HfTiZr2O8 in I-42m (+2.25% biaxial strain in the (001) plane, other dimensions held) was studied in PBEsol, where its total (electronic + ionic) dielectric constant equals 46.0.
Within SevenNet-l3i5+D3(BJ) (machine-learned potential), ZnLaScO4 in I4mm (remark: without LO-TO splitting) is found to have a highest Γ-point phonon frequency of 696 cm⁻¹.
Within HSE06@PBE, ordered GaTe0.5Se0.5 in P3m1 (at 2 GPa) is found to have a calculated bandgap energy of 0.95 eV. In the lab, GaTe0.5Se0.5 (alloy, monoclinic, C2/m) shows a band gap of 1.8 eV (nanostructure, photoluminescence).
Ba2La2MnO6 in I4/mmm was studied in PBEsol, where its volume equals 16.4 A^3/atom.
Y2Ga2AlN5 in I-4m2 was studied in PET-OMAD-S (machine-learned potential), where its bulk modulus equals 148 GPa.
AuAgO in F-43m was studied in SevenNet-0 (machine-learned potential) (remark: without LO-TO splitting), where its highest Γ-point phonon frequency equals 109 cm⁻¹.
VMoN2 in P-6m2 was studied in optB88-vdW (remark: doubtful: it includes the strain energy of another functional's geometry), where its ΔEf equals -0.95 eV atom⁻¹.
WAs2 in P6_3/mmc was studied in PBE, where its crystallographic density Dx equals 9.396 g/cm³, its mean nearest-neighbour distance equals 2.491 Å, its unit-cell edge length a equals 3.511 Å, its c-axis length equals 11.05 Å and its average distance from the As site to its first coordination shell equals 2.468 Å.